First-principles data

Crystal	Symmetry	Case	Theory	Remark	Result	measured
ZrSSe	-	freestanding sheet	PBEsol	doubtful	valence band maximum below the vacuum level 5.74 eV	-
zinc-blende CdS	F-43m	+2% uniaxial strain along [001]	PET-OMat-S (machine-learned potential)	-	strain energy 1.074 meV atom⁻¹; tension-positive uniaxial stress 0.647 GPa	-
3R-tungsten disulfide	R3m, #160	-2.25% biaxial strain in the (0001) plane	PBE+D3(BJ)	-	ε(0) 11.6	-
14H-silicon carbide	-	+2% biaxial strain in the (0001) plane	Tersoff (force field)	-	average volume per atom 10.5 A^3/atom	unstrained SiC (P3m1): volume = 10.35 Å³/atom (diffraction)
BiSbI	Cm, #8	-	LDA	doubtful: it includes the strain energy of another functional's geometry	formation energy from the elements -0.26 eV/atom	-
SnSiGe2	P-4m2	+1.5% biaxial strain in the (100) plane	SevenNet-l3i5 (machine-learned potential)	-	average volume per atom 25.6 A^3/atom	-
TiPtSi₂	P2₁/m, #11	+2.25% biaxial strain in the (001) plane	PBEsol	-	average volume per atom 15.6 A^3/atom	-
TiSnN₂	R-3m, #166	at 7.5 GPa	r2SCAN+rVV10	-	density of states N(E) averaged over approximately EF ± 0.2 eV 0.160 states/eV per atom; avg. Fermi velocity vF 2.807 10⁵ m/s	-
WMo₃Te₈	Imm2, #44	+0.5% uniaxial strain along [100]	rev-vdW-DF2	doubtful: the k-points may have missed a band edge, or a crossing of bands	conduction-band effective mass 0.50 mₑ	-
CdMg₅S₃Te₃	P3m1, #156	-	PET-OMAD-S (machine-learned potential)	without LO-TO splitting	highest Γ-point phonon frequency 366 cm⁻¹	-
SiZrO4	I-4m2	-	SevenNet-l3i5 (machine-learned potential)	-	average volume per atom 11.9 A^3/atom	SiZrO4 (I41/amd): volume = 10.90 Å³/atom (diffraction)
LiTaO3	Cmcm	-2% biaxial strain in the (100) plane	r2SCAN	-	calculated minimum direct band gap 4.332 eV	unstrained LiTaO3 (R3c): smallest direct gap = 4.9 eV (298 K)